Within PET-MAD-S 1.6 (machine-learned potential), BaPdSn₂ intermetallic (Pnma, #62) (remark: without LO-TO splitting) is found to have a highest phonon wavenumber at q = 0 (without LO–TO splitting) of 166 cm-1. Within rev-vdW-DF2, SrPtGe3 (I4mm) is found to have an average volume per atom of 22 Å^3/atom. Within rev-vdW-DF2, Ga₂AlB₃N₆ (P6̄2m, #189) is found to have an average volume per atom of 13 Å^3/atom. Within evGW0@r2SCAN, MgSc₂SiS₆ (R3̄, #148) is found to have a calculated direct gap Eg,dir of 3.031 eV. Within PBEsol, NiCoSn₄ intermetallic (I422, #97) is found to have a mass per unit volume of 9.117 g/cm^3, a mean NN distance of 2.715 angstrom, a unit cell dimension a of 6.303 angstrom, a length of lattice vector c of 5.432 angstrom and an average nearest-neighbor distance at the 10-coordinate Ni site of 2.715 angstrom. Within WC, V3NiCo4Si4 (Pm) (remark: doubtful) is found to have an average DOS within approximately ±0.4 eV of the Fermi level of 0.924 states/eV per atom, a spin polarization near the Fermi level of 6.02 % and a highest spin magnetic moment among all atomic sites of 0.968 Bohr magnetons. As measured, C10H6F6N2O2 (P-1) has a volume of 10.64 Å³/atom (294 K, diffraction). C10H6F6N2O2 (P-1) was studied in SevenNet-0+D3(BJ) (machine-learned potential), where its average volume per atom equals 10 Å^3/atom. YbOCl (R3̄m, #166) (-2% uniaxial deformation along [112̄0]) was studied in r2SCAN+D3(BJ), where its average volume per atom equals 18 Å^3/atom. Within HSE06, La₄AgZn₂Al intermetallic (C2/m, #12) (C2/m-ordered) is found to have an average DOS within approximately ±0.4 eV of the Fermi level of 0.732 states/eV per atom. Within HSE06, the magnesium silver chloride MgAgCl₃ (R3̄, #148) is found to have an average volume per atom of 23 Å^3/atom. the yttrium scandium indium nitride YScInN₃ (Imm2, #44) was studied in MS2, where its average volume per atom equals 13 Å^3/atom. Within HSE06, the barium osmium fluoride BaOsF₆ (R3̄, #148) is found to have a highest spin magnetic moment among all atomic sites of 1.244 Bohr magnetons. Within vdW-DF-cx, the calcium magnesium copper oxide CaMgCu₄O₆ (Pmm2, #25) (remark: doubtful: it includes the strain energy of another functional's geometry) is found to have a formation energy per atom of -1.4 eV atom⁻¹. Within HSE06, Co2Ag2Ni (I4mm) (remark: doubtful: it includes the strain energy of another functional's geometry) is found to have a formation energy per atom of 0.1 eV atom⁻¹. Nb₂MnIn intermetallic (P4/mmm, #123) ((001)-plane biaxial strain: -1.5%) was studied in r2SCAN, where its average DOS within approximately ±0.2 eV of the Fermi level equals 0.672 states/eV per atom, its Fermi velocity averaged over the Fermi surface equals 3.973 10⁵ m/s, its strain energy equals 8.738 meV per atom and its mean in-plane stress σ∥ (positive = tensile) equals -5.522 GPa. Within OFR2, the tantalum oxide TaO (P4/nmm, #129) is found to have an average DOS within approximately ±0.2 eV of the Fermi level of 0.618 states/eV per atom and a Fermi velocity averaged over the Fermi surface of 3.922 10⁵ m/s. Within PET-OMat-S (machine-learned potential), AgCuPdSn intermetallic (Pmmm, #47) is found to have a formation energy per atom of -0.2 eV atom⁻¹. Within LAK, TaPd intermetallic (P4/nmm, #129) (+1% uniaxial deformation along [100]) is found to have a calculated E_gap of 0.0 eV. Within PET-MAD-S 1.6 (machine-learned potential), CaAu₂SiS₄ (I222, #23) is found to have a lowest ω_opt(Γ) (< 0 if imaginary) of 32.69 cm-1. Within r2SCAN, Ti₅Fe intermetallic (C2/m, #12) is found to have a calculated E_gap of 0.0 eV. Experimentally, ScSb (Fm-3m) has a formation enthalpy of -224 kJ/mol, or -1.161 eV/atom (298 K, direct synthesis calorimetry). Within HSE06, CsCl-type ScSb (remark: doubtful: it includes the strain energy of another functional's geometry) is found to have a formation energy per atom of -0.7 eV atom⁻¹. Ga2AlPSe3 (Cm) (on the lattice of Ga2AlAsSe3) was studied in LAK, where its me* equals 0.17 m_0. Within AM05, Fe₃Al₄ intermetallic (I4/mmm, #139) is found to have a total magnetic moment per atom of 0.5 μ_B/atom. Within PBEsol, BiInO3 (Pnma) is found to have a bulk modulus B0 of 147 GPa.